First-principles data

formula & space group & case & theory & remark & result & observed \\
\hline
CrVO4-type PVO$_4$ & Cmcm & - & DFT (PBEsol) & - & mean density of states in a window of roughly ±0.4 eV centred on E$_F$ 0.456 states/eV per atom; spin polarization P close to the Fermi level 99.97 %; largest local magnetic moment (spin contribution) 1.869 μ_B & ordered moment = 0.8 μB (for V, 2 K, neutron powder diffraction) \\
CrOCl & - & sheet & PBE+U & without LO-TO splitting & highest Γ-point phonon frequency 595 cm^-1 & - \\
SrSc2NbO6 & R32 & - & revPBE & doubtful: it includes the strain energy of another functional's geometry & E$_f$ -2.7 eV per atom & - \\
AuGaOS & P3m1 & - & DFT (PBE) & - & mean density of states in a window of roughly ±0.2 eV centred on E$_F$ 0.483 states/eV per atom; average v$_F$ 2.411 10⁵ m/s & - \\
Hf$_2$Cd & I4/mmm & at the lattice parameters of Ti$_2$Cd & DFT (PBE) & - & in-plane ρλ product 10.29 10⁻¹⁶ Ω m²; product of resistivity and electron mean free path along the c direction 16.77 10⁻¹⁶ Ω m² & - \\
SnGe & F-43m & - & DFT (PBE) & without LO-TO splitting & highest Γ-point phonon frequency 216 cm^-1 & - \\
W2S3Se & P-6m2 & on the lattice of Zr2S3Se & optB88-vdW & - & mean density of states in a window of roughly ±0.4 eV centred on E$_F$ 0.172 states/eV per atom & - \\
ordered MgZr$_{0.5}$Ti$_{0.5}$O$_3$ & Amm2 & - & DFT (PBE) & - & frequency of the lowest Γ-point optical mode (negative values denote imaginary frequencies) -102.5 cm^-1; average electronic part of the relative permittivity 3.797; static refractive index n(0) averaged over directions 1.949 & - \\
CoAg & R$\bar{3}$m & in the ferromagnetic phase & WC & - & mean density of states in a window of roughly ±0.4 eV centred on E$_F$ 1.112 states/eV per atom; spin polarization P close to the Fermi level -74.03 %; largest local magnetic moment (spin contribution) 1.764 μ_B & - \\
Ge2V2Te5 & P-3m1 & -0.5% biaxial strain in the (0001) plane & rVV10 & - & magnetic moment per atom 0.5 μB/atom & - \\
GeZn$_2$O$_3$ & Cm & at the lattice parameters of CdZn$_2$O$_3$ & DFT (PBEsol) & - & electron band mass 0.66 mₑ & - \\
InCuO & Cmme & - & rSCAN & - & mean density of states in a window of roughly ±0.4 eV centred on E$_F$ 0.127 states/eV per atom & - \\
Pb$_2$CGe & P3m1 & at 8 GPa & WC & - & mean density of states in a window of roughly ±0.2 eV centred on E$_F$ 0.323 states/eV per atom & - \\
MgCdSn2O6 & Pmn21 & +1.5% biaxial strain in the (001) plane & DFT (PBEsol) & - & electron band mass 0.20 mₑ & - \\
W$_5$Mo$_2$ & Fmmm & under biaxial strain of -3% in the (001) plane & DFT (PBE) & - & average volume per atom 15 Å3/atom & - \\
SnSSe & - & 2D sheet & GLLB-SC & - & theoretical direct gap E$_g$,dir 1.742 eV & - \\
Al$_2$O$_3$ & R3m & +1.5% strain along [11$\bar{2}$0], no Poisson relaxation & rigid-ion Morse (force field) & - & energy relative to the unstrained structure 2.235 meV atom⁻¹; uniaxial stress (+ tensile, − compressive) 5.372 GPa & - \\
Si & - & - & WC & - & theoretical direct gap E$_g$,dir 2.536 eV & smallest direct gap = 3.4 eV (300 K) \\
TaNb$_2$N$_3$ & Cm & under biaxial strain of +1.5% in the (001) plane & PET-OMAD-S (machine-learned potential) & - & average volume per atom 11 Å3/atom & - \\
Cd$_3$Se$_2$Te & Cmc2$_1$ & under biaxial strain of +2% in the (010) plane & DFT (PBEsol) & - & energy relative to the unstrained structure 5.392 meV atom⁻¹; average of the two in-plane principal stresses (tension taken as positive) 1.527 GPa & - \\
ordered Ga$_{1.5}$Al$_{0.5}$O$_3$ & Cm & - & DFT-LDA & - & average volume per atom 10 Å3/atom & - \\
GaBP2 & P3m1 & - & WC & - & theoretical band gap 0.3 eV & - \\
cubic ScN & - & under biaxial strain of +2% in the (001) plane & HSE06 hybrid DFT & - & theoretical direct gap E$_g$,dir 2.020 eV & unstrained ScN (rock-salt, Fm-3m): smallest direct gap = 2.1 eV \\
Os$_2$CdZn$_4$Ga & R$\bar{3}$m & at 16 GPa & DFT (PBE) & - & unit-cell edge length a 4.262 Å; c-axis lattice parameter 20.95 Å; D$_{calc}$ 12.46 g/cm^3; average nearest-neighbour interatomic distance 2.576 Å; shortest Os–X distance (X in the first shell) 2.551 Å; maximum first-shell Os–neighbour separation r$_{max}$ 3.049 Å & - \\